SiS2 (Ibam), at 6 GPa by rVV10 (remark: without LO-TO splitting) -> ω_max(Γ) 616 1/cm [experiment: SiS2 (bulk chain structure of edge-sharing tetrahedra, Ibam) at ambient pressure: highest zone-centre phonon 630 cm⁻¹ (Raman)]
Sb2B3P4As (R3m), on the lattice of Al2B3P4As by PET-MAD-S 1.6 (machine-learned potential) (remark: without LO-TO splitting) -> ω_max(Γ) 906 1/cm
Be3ZnSeTe3 (R3m) by PBEsol (remark: without LO-TO splitting) -> ω_max(Γ) 533 1/cm
LaLu2Cu (P4mm) by SevenNet-l3i5 (machine-learned potential) (remark: without LO-TO splitting) -> ω_max(Γ) 119 1/cm
Sc2AgSn (Fm-3m) by PET-OMAD-S (machine-learned potential) (remark: without LO-TO splitting) -> ω_max(Γ) 211 1/cm
Rh2CdIn3 (Fmmm) by PBEsol (remark: without LO-TO splitting) -> ω_max(Γ) 238 1/cm
Ca2GaIO6 (R3) by r²SCAN (remark: without LO-TO splitting) -> ω_max(Γ) 715 1/cm
ZrAu4Ag (C2/m) by PBEsol (remark: without LO-TO splitting) -> ω_max(Γ) 184 1/cm
MnPd2Pt (P4/mmm) by HISS (remark: without LO-TO splitting) -> ω_max(Γ) 221 1/cm
Cd8S6SeTe (R3m), -1% uniaxial strain along [0001] by Stillinger-Weber (force field) (remark: without LO-TO splitting) -> ω_max(Γ) 376 1/cm
WMoO6 (R3m) by PBEsol (remark: without LO-TO splitting) -> ω_max(Γ) 1041 1/cm
Co3NiRu4 (Im-3m), on the lattice of Co3NiMn4 by r²SCAN (remark: without LO-TO splitting) -> ω_max(Γ) 320 1/cm